Calculated properties

GGA-PBE gives Si3GePb2 (F222, orthorhombic) a density of states within about 0.2 eV of the Fermi level of 0.506 states/eV per atom.
PBE+D3(BJ) gives InAlAsSb (P3m1, trigonal) an energy of formation of -0.16 eV/atom.
MACE-MPA-0 (machine-learned potential) predicts that Ni6PSn2 (P-62m, hexagonal) has a lowest optical phonon at the zone centre (negative if imaginary) of 89.31 cm⁻¹.
GGA-PBE predicts that hcp Mg (P = 1.5 GPa) has a change in volume of -3.792 %.
GGA-PBEsol predicts that NbWMo3 (Fmm2, orthorhombic) (-1% isotropic strain within the (001) plane) (remark: doubtful) has an energy relative to the unstrained cell of 4.678 meV/atom.
GGA-PBE predicts that ZrTa4C5 (C2/m, monoclinic) (+2.4% isotropic strain within the (001) plane) has a lattice constant a of 10.86 Å, a lattice constant b of 3.271 Å, a lattice constant c of 7.780 Å, a density of 12.16 g/cm³, a mean distance to the nearest neighbour of 2.240 Å and a shortest distance from Zr to its first shell of neighbours of 2.296 Å.
HSE06@PBE gives GeSi5C5Sn (R3, rhombohedral) (-1% isotropic strain within the (0001) plane) a computed smallest direct gap of 2.899 eV.
GGA-PBE predicts that MnBC (P-6m2) has a volume of 8.2 Å³/atom.
LDA predicts that Si2GeSn (Cm, monoclinic) (ε_[100] = -2.4%, uniaxial) has a volume of 23.1 Å³/atom.
WC predicts that MgGeO3 (C2/m, monoclinic) has a mean electron mass of 0.34 m_e.
GW (G0W0 from PBE) predicts that Cu2InGaO4 (P-3m1) has a computed band gap of 1.63 eV.
HSE06@PBE predicts that MgCd2S2Se (P3m1, trigonal) has a computed band gap of 1.91 eV.
Experimentally, MnPtSb (F-43m) has a = 6.195 Å (diffraction) and a density of 10.38 g/cm³ (C1b, slowly cooled from 850 C, ordered). GGA-PBE gives half-Heusler MnPtSb a lattice constant a of 6.229 Å, a density of 10.22 g/cm³ and a mean distance to the nearest neighbour of 2.697 Å.
B3LYP predicts that delafossite LaCuO2 (R-3m) has a computed smallest direct gap of 4.528 eV.
PET-OMat-S (machine-learned potential) gives NaGeI3 (R3m, rhombohedral) a volume of 47.6 Å³/atom.
As measured, unstrained BP (zinc blende, F-43m) has a highest zone-centre phonon of 794 cm⁻¹ (300 K, Raman scattering). r²SCAN predicts that wurtzite BP (P63mc) (+1% biaxial strain in the (0001) plane) (remark: without LO-TO splitting) has a top optical phonon of 801 cm-1.
GGA-PBEsol predicts that a two-dimensional crystal of PtMoSeTe3 has a density of states within about 0.2 eV of the Fermi level of 0.749 states/eV per atom.
GGA-PBE predicts that Tl2Na3Ag3Se4 (Cm) (on the lattice of K2Na3Ag3Se4) (remark: doubtful) has a mean electron mass of 0.58 m_e.
r²SCAN predicts that Th5Sb3 (P63/mcm, hexagonal) has a density of 10.28 g/cm³, a mean distance to the nearest neighbour of 3.193 Å, a lattice constant a of 9.407 Å, a lattice constant c of 6.433 Å and a mean distance from the Sb site to its 11 nearest neighbours of 3.429 Å.
rev-vdW-DF2 gives GaB7N8 (Imm2, orthorhombic) a hole mass (harmonic mean over directions) of 0.806 m_e.
mBJ gives Zn4SiGe3N8 (P1) a computed smallest direct gap of 2.897 eV.
PBE+U gives Sr4Gd3Cu3 (P63mc, hexagonal) a lattice constant a of 10.54 Å and a lattice constant c of 6.825 Å.
Experiment gives unstrained ZnSb (orthorhombic, Pbca) a highest zone-centre phonon of 195 cm⁻¹ (single crystal, infrared reflectivity). GGA-PBEsol gives CdSb-type ZnSb (ε_[100] = -1%, uniaxial) (remark: without LO-TO splitting) a top optical phonon of 202 cm-1.
WC gives FePtNi6 (Cmcm, orthorhombic) (+1.5% isotropic strain within the (010) plane) a net moment of 0.86 μB/atom.